Computed values

compound & symmetry & system & functional & remark & result & experimental value \\
\hline
ordered RbSrAs0.5Sb0.5 & P4mm & on the lattice of Rb2Ca2AsSb & HSE & - & theoretical E_gap 1.9 eV & - \\
V3Pd2 & I4/mmm & on the lattice of V3Au2 & PET-OMat-S (machine-learned potential) & without LO-TO splitting & highest Γ-point phonon frequency 292 cm-1 & - \\
PdTeSe & P3m1 & - & HSE & - & V/N 22 Å³/atom & - \\
CaCo2SiP & I4mm & - & GGA-PBEsol & without LO-TO splitting & highest Γ-point phonon frequency 394 cm-1 & - \\
SrAg2SiS3Se & P1 & - & r²SCAN & - & V/N 23 Å³/atom & - \\
Mn2FeNi & Pmm2 & at 2 GPa & MEAM (force field) & - & frequency of the lowest Γ-point optical mode (negative values denote imaginary frequencies) 119.0 cm-1 & - \\
MoPd4 & I4/m & +2% biaxial strain in the (001) plane & r²SCAN & - & theoretical E_gap 0.0 eV & - \\
BaAg3Ge & I4mm & - & r²SCAN & - & theoretical E_gap 0.0 eV & - \\
GaAl6As5P2 & R3m & - & GGA-PBEsol & - & frequency of the lowest Γ-point optical mode (negative values denote imaginary frequencies) 38.88 cm-1; average ε∞ 9.591; mean κ_lat (T = 300 K) 33.33 W m-1 K-1; phonon thermal conductivity perpendicular to the c-axis at 300 K 38.15 W m-1 K-1; c-axis component of the lattice thermal conductivity tensor at 300 K 23.70 W m-1 K-1; average κL at 300 K (isotopically pure) 33.51 W m-1 K-1 & - \\
Pb3Sn3S4Se2 & P3m1 & -1% uniaxial strain along [0001] & PET-OMat-S (machine-learned potential) & - & E_strained − E_unstrained 0.257 meV/atom; uniaxial stress σ (positive in tension) -0.282 GPa & - \\
SnPb5SiC & I-4 & - & AM05 & doubtful: it includes the strain energy of another functional's geometry & mixing energy relative to SnPb5Si2 and SnPb5C2 in the I-4 structure 9.117 meV/atom & - \\
TiMoCu & P4/nmm & - & r²SCAN & - & V/N 14 Å³/atom & - \\
Nb2TaMo & Cmm2 & - & GGA-PBEsol & without LO-TO splitting & highest Γ-point phonon frequency 213 cm-1 & - \\
Ga3AlBP5 & R3m & - & GGA-PBEsol & - & bulk modulus B0 93 GPa & - \\
KH2N & P21/m & - & r²SCAN & without LO-TO splitting & highest Γ-point phonon frequency 3440 cm-1 & highest zone-centre phonon 3253 cm⁻¹ (powder, 295 K, ATR FT-IR) \\
RbYS2 & P63/mmc & - & GGA-PBEsol & - & V/N 26 Å³/atom & RbYS2 (R-3m): volume 26.95 Å³/atom (302 K, diffraction) \\
tetragonal zircon BiVO4 & - & - & GGA-PBEsol & - & frequency of the lowest Γ-point optical mode (negative values denote imaginary frequencies) 71.04 cm-1; mean κ_lat (T = 300 K) 2.501 W m-1 K-1; phonon thermal conductivity perpendicular to the c-axis at 300 K 2.148 W m-1 K-1; c-axis component of the lattice thermal conductivity tensor at 300 K 3.207 W m-1 K-1; average κL at 300 K (isotopically pure) 2.502 W m-1 K-1 & BiVO4 (C2/c): thermal conductivity 1.74 W/(m K) (polycrystal, 96% dense, 295 K, laser flash diffusivity with DSC heat capacity) \\
NaBaCaAgBr6 & R3 & - & GGA-PBEsol & doubtful: the cell and its end members may not have kept one structure & mixing energy relative to NaCa2AgBr6 and NaBa2AgBr6 in the R3 structure 5.790 meV/atom & - \\
Zr2Ti3Ir & R-3m & - & GGA-PBEsol & - & bulk resistivity at room temperature 46 μΩ-cm & - \\
kesterite BeCu2SnS4 & - & - & r2SCAN-L & - & V/N 18 Å³/atom & - \\
BaZn2AgSi & I4mm & - & r²SCAN & - & theoretical E_gap 0.0 eV & - \\
YAl3O6 & R3 & +0.75% uniaxial strain along [0001] & r²SCAN & without LO-TO splitting & highest Γ-point phonon frequency 761 cm-1 & - \\
MgZn2O3 & I4/mmm & - & WC & - & theoretical lowest direct bandgap 2.677 eV & MgZn2O3 (alloy, P63mc): band gap 3.99 eV (film, optical transmission) \\
Au3In & Pmmn & -3% uniaxial strain along [001] & PET-MAD-S 1.6 (machine-learned potential) & without LO-TO splitting & highest Γ-point phonon frequency 137 cm-1 & - \\
VNO2F6 & Cmmm & at 3 GPa & r2SCAN+D3(BJ) & - & lattice parameter a 6.594 angstrom; unit cell dimension c 5.320 angstrom; theoretical density 3.166 g/cc; average nearest-neighbor distance 1.576 angstrom & - \\
B2 AuMg & Pm-3m & +2.25% biaxial strain in the (001) plane, other dimensions held & WC & - & density of states within about 0.2 eV of the Fermi energy 0.287 states/eV per atom; Fermi-surface average of vF 13.54 10⁵ m/s; E_strained − E_unstrained 9.730 meV/atom; avg. in-plane stress (+ = tension) 3.963 GPa & - \\
HfPtGe2 & P4/nmm & - & mBEEF & - & V/N 16 Å³/atom & - \\
NaBeN & P63/mmc & - & GGA-PBEsol & - & Hill-averaged shear modulus GH 80.10 GPa; aggregate Young's modulus Y (VRH) 190.6 GPa; second-order elastic constant C11 321.7 GPa; second-order elastic constant C12 73.38 GPa; second-order elastic constant C13 14.11 GPa & - \\
Mg2AsCl & P4/mmm & - & PET-MAD-S 1.6 (machine-learned potential) & - & enthalpy of formation -1.1 eV/atom & - \\
InBN2 & P-4m2 & -1.5% uniaxial strain along [001] & LDA+SOC & - & theoretical lowest direct bandgap 0.914 eV & - \\
TiGeSi & Cmmm & - & rev-vdW-DF2 & - & theoretical E_gap 0.0 eV & - \\
LaTaN2O & Pmc21 & - & GGA-PBEsol & - & V/N 13 Å³/atom & - \\